{"formula": "BiCoTi", "sg": "F-43m", "xc": "DFT (PBEsol)", "cell volume per atom [A^3/atom]": 17.5}
{"formula": "Fe2CoO4", "sg": "Fd-3m", "xc": "rigid-ion Morse (force field)", "cell volume per atom [A^3/atom]": 10.3}
{"formula": "V3Rh2PtGa3", "sg": "P-62m", "xc": "DFT (PBE)", "cell volume per atom [A^3/atom]": 14.3}
{"formula": "Pt2GeSi", "sg": "Pmc21", "case": "+1.5% biaxial strain in the (001) plane", "xc": "MACE-MPA-0 (machine-learned potential)", "cell volume per atom [A^3/atom]": 16.2}
{"formula": "B20 RuGe", "sg": "P213", "xc": "CHGNet 0.3.0 (machine-learned potential)", "cell volume per atom [A^3/atom]": 14.5}
{"formula": "RuFe7", "sg": "P-6m2", "case": "4 GPa", "xc": "r2SCAN meta-GGA", "cell volume per atom [A^3/atom]": 10.3}
{"formula": "Zn4S3Se", "sg": "P3m1", "case": "+0.5% biaxial strain in the (0001) plane", "xc": "PET-OMAD-S (machine-learned potential)", "cell volume per atom [A^3/atom]": 20.1}
{"formula": "Ta2O5", "sg": "Pmmn", "xc": "PET-OMAD-S (machine-learned potential)", "remark": "doubtful", "cell volume per atom [A^3/atom]": 13.8, "experiment": "Ta2O5 (Pmmm): volume = 12.73 Å³/atom (diffraction)"}
{"formula": "TiGeSiO6", "sg": "P2", "case": "biaxially strained by -1% in the (001) plane", "xc": "r2SCAN meta-GGA", "cell volume per atom [A^3/atom]": 16.5}
{"formula": "B2 RhY", "xc": "r2SCAN meta-GGA", "cell volume per atom [A^3/atom]": 20.0, "experiment": "volume = 19.77 Å³/atom (diffraction)"}
{"formula": "CdSiNSb", "sg": "P3m1", "case": "1.5 GPa", "xc": "PBE+D3(BJ)", "cell volume per atom [A^3/atom]": 20.4}
{"formula": "AlGaO3", "sg": "R32", "xc": "DFT (PBEsol)", "cell volume per atom [A^3/atom]": 9.1}
{"formula": "HfSSe", "sg": "P3m1", "xc": "PET-OMAD-S+D3(BJ) (machine-learned potential)", "cell volume per atom [A^3/atom]": 21.4}
{"formula": "Sc2MgGeO6", "sg": "P4/mmm", "xc": "DFT (PBEsol)", "cell volume per atom [A^3/atom]": 10.2}
{"formula": "ordered CdS0.4Se0.6", "sg": "C2/m", "xc": "MACE-MPA-0 (machine-learned potential)", "cell volume per atom [A^3/atom]": 22.6}
{"formula": "B2 RhAl", "sg": "Pm-3m", "case": "at 10 GPa", "xc": "r2SCAN meta-GGA", "cell volume per atom [A^3/atom]": 12.8}